{"formula": "Co3PtGeSi3", "sg": "R3", "xc": "PBE", "volume [Å³ per atom]": 12}
{"formula": "Zr3GeO8", "sg": "Immm", "case": "in the Sn3GeO8 lattice", "xc": "PBE", "theoretical band gap [eV]": 2.2}
{"formula": "Ti2NbN3", "sg": "C2/m", "case": "-1% isotropic strain within the (001) plane", "xc": "PBE", "density of states within about 0.4 eV of the Fermi level [states/eV per atom]": 0.432}
{"formula": "TaVSe5", "sg": "Pm", "xc": "PBEsol", "mean distance from the Se site to its first shell of neighbours [Å]": 2.526}
{"formula": "MnFe2Ni3", "sg": "P4/mmm", "xc": "MEAM (force field)", "bulk modulus [GPa]": 173}
{"formula": "ZrNbN2", "sg": "P-6m2", "case": "+1% biaxial (0001) strain at constant perpendicular cell length", "xc": "MACE-MPA-0 (machine-learned potential)", "lowest optical phonon at the zone centre (negative if imaginary) [cm⁻¹]": 158.5}
{"formula": "AgAlO2", "sg": "P4/mmm", "xc": "PBE+D3(BJ)", "density [g/cm³]": 5.685, "mean distance to the nearest neighbour [Å]": 2.009, "lattice constant a [Å]": 3.630, "lattice constant c [Å]": 3.699, "mean distance from the Ag site to its 8 nearest neighbours [Å]": 2.591}
{"formula": "MnCo3", "sg": "Cmmm", "xc": "PBE", "net magnetic moment [μB per atom]": 1.9, "measured": "Co0.75Mn0.25 (alloy, Fm-3m): saturation moment per atom = 0.5 μB (magnetisation)"}
{"formula": "GeSb2Se4", "case": "2D form, +1.5% in-plane biaxial strain", "xc": "rev-vdW-DF2", "mean distance to the nearest neighbour [Å]": 2.797, "height between the outermost atoms [Å]": 10.37, "shortest distance from Sb to its first shell of neighbours [Å]": 2.808, "longest distance from Sb to its first shell of neighbours [Å]": 3.010}
{"formula": "ordered SrPd2AsSb0.5P0.5", "sg": "P4mm", "case": "+2.4% biaxial (100) strain at constant perpendicular cell length", "xc": "r2SCAN", "density of states within about 0.2 eV of the Fermi level [states/eV per atom]": 0.436, "energy relative to the unstrained cell [meV/atom]": 13.88, "mean in-plane stress, positive in tension [GPa]": 4.379}
{"formula": "NbPtSi2", "sg": "Pmmm", "xc": "AM05", "density of states within about 0.2 eV of the Fermi level [states/eV per atom]": 0.568, "mean Fermi velocity [10⁵ m/s]": 5.013}
{"formula": "Al3InN4", "sg": "P-43m", "case": "at 1.5 GPa", "xc": "PBE", "remark": "without LO-TO splitting", "highest zone-center phonon frequency [cm⁻¹]": 670}